DFT results

monoclinic bismuth orthoborate (BiBO₃) in No. 14 was studied in r2SCANh, where its calculated least direct gap equals 4.44 eV, its calculated band gap with spin-orbit coupling equals 4.01 eV, its density equals 6.80 g/cm³ and its energy above competing phases equals 0 meV/atom. Within HSE06, orthorhombic CsNdHgSe₃ in No. 63 (remark: 4f levels left out) is found to have a calculated least direct gap of 2.27 eV and a calculated band gap with spin-orbit coupling of 2.16 eV. triclinic Ca₄MgAl₂Si₃O₁₄ in No. 1 was studied in HSE06, where its calculated least direct gap equals 6.36 eV. Within HSE06, Te4O9 in R-3 is found to have a calculated least direct gap of 3.76 eV. Within HSE06, tetragonal RbPrTe₄ in No. 125 (remark: 4f levels left out) is found to have a calculated least direct gap of 1.61 eV and a calculated band gap with spin-orbit coupling of 0.78 eV. Within HSE06, orthorhombic CdZn₂O₃ in No. 44 is found to have a calculated least direct gap of 1.71 eV and a calculated band gap with spin-orbit coupling of 1.70 eV. Within HSE06, Ca2Zr3O8 in C2/m is found to have a calculated least direct gap of 5.51 eV. Within HSE06, rhombohedral sodium hexabromorhenate (Na₂ReBr₆) in No. 148 is found to have a calculated least direct gap of 2.86 eV and a calculated band gap with spin-orbit coupling of 2.59 eV. trigonal NaInP₂Se₆ in No. 163 was studied in HSE06, where its calculated least direct gap equals 2.26 eV. Within HSE06, Y3InSe6 in Cmc21 is found to have a calculated least direct gap of 2.49 eV and a calculated band gap with spin-orbit coupling of 2.28 eV. Within r2SCAN+U, hollandite-type manganese dioxide is found to have a calculated least direct gap of 1.99 eV. Measurements on MnO2 (P42/mnm) find a band gap of 0.26 eV (powder). AgCd2GaS4 in Pmn21 was studied in HSE06, where its calculated least direct gap equals 2.22 eV. In experiments on it, the optical gap is 2.15 eV (orthorhombic, 300 K). monoclinic Cu₂ZnSnTe₃Se in No. 8 was studied in HSE06, where its calculated least direct gap equals 0.54 eV. Within HSE06, cubic CaMg₃O₄ in No. 221 is found to have a calculated least direct gap of 5.29 eV. Within HSE06, ZrOTe in P4/nmm is found to have a calculated least direct gap of 1.57 eV. Within r2SCAN+U, orthorhombic SrCaCuO₃ in No. 44 is found to have a calculated least direct gap of 1.89 eV and a calculated band gap with spin-orbit coupling of 1.72 eV. monoclinic Cu₂ZnSiSe₂S₂ in No. 5 was studied in HSE06, where its calculated least direct gap equals 2.11 eV and its calculated band gap with spin-orbit coupling equals 2.07 eV. Within HSE06, Ag2HgGeSe4 in I-42m is found to have a calculated least direct gap of 0.51 eV and a calculated band gap with spin-orbit coupling of 0.42 eV. Within HSE06, Ba2Pb3O8 in C2/m is found to have a calculated least direct gap of 2.70 eV and a calculated band gap with spin-orbit coupling of 2.47 eV. Within HSE06, rhombohedral Y₃ScO₆ in No. 146 is found to have a calculated least direct gap of 6.26 eV. zircon-type yttrium arsenate in No. 141 was studied in HSE06, where its calculated least direct gap equals 6.15 eV and its calculated band gap with spin-orbit coupling equals 6.15 eV. Na3AgSn2O6 in C2/m was studied in r2SCANh, where its calculated least direct gap equals 2.18 eV, its calculated band gap with spin-orbit coupling equals 2.15 eV and its density equals 5.73 g/cm³. orthorhombic Ca₂GeSe₂S₂ in No. 40 was studied in r2SCAN+rVV10, where its calculated least direct gap equals 2.36 eV. Within HSE06, orthorhombic K₂Zn₃Se₄ in No. 72 is found to have a calculated least direct gap of 3.01 eV, a calculated band gap with spin-orbit coupling of 2.83 eV, a density of 4.12 g/cm³ and an energy above competing phases of 0 meV/atom. Experimentally, K2Zn3Se4 (P2/c) has a band gap of 3.0 eV (powder, diffuse reflectance). ZnWO4 in P2/c was studied in r2SCANh, where its calculated least direct gap equals 4.24 eV, its calculated band gap with spin-orbit coupling equals 4.19 eV, its density equals 7.96 g/cm³ and its energy above competing phases equals -56 meV/atom. In the lab, it shows a density of 7.8 g/cm³ (experimental density). Within HSE06, orthorhombic magnesium tin nitride (MgSnN₂) in No. 33 is found to have a calculated least direct gap of 2.32 eV, a density of 5.13 g/cm³ and an energy above competing phases of -35 meV/atom. In experiments on MgSnN2 (alloy, Fm-3m), the band gap is 2.3 eV. Within HSE06, tetragonal BeZnPb₂As₄ in No. 82 is found to have a calculated least direct gap of 0.18 eV. tetragonal Ag₂InBS₄ in No. 82 was studied in HSE06, where its calculated least direct gap equals 2.41 eV, its density equals 4.81 g/cm³ and its energy above competing phases equals 32 meV/atom. Within HSE06+D3, SnSb2Te4 in R-3m is found to have a calculated least direct gap of 0.22 eV, a calculated band gap with spin-orbit coupling of 0.18 eV, a density of 6.81 g/cm³ and an energy above competing phases of 0 meV/atom. Experimentally, SnSb2Te4 (R-3m) has a density of 6.493 g/cm³ (trigonal, calculated from lattice parameters). Within HSE06, monoclinic lithium metaarsenate (LiAsO₃) in No. 15 is found to have a calculated least direct gap of 5.45 eV and a calculated band gap with spin-orbit coupling of 5.31 eV. Within HSE06, MgZnS2 in Pna21 is found to have a calculated least direct gap of 3.96 eV, a density of 2.99 g/cm³ and an energy above competing phases of 14 meV/atom. Within HSE06, LiZn2GaS4 in I-42m is found to have a calculated least direct gap of 3.75 eV.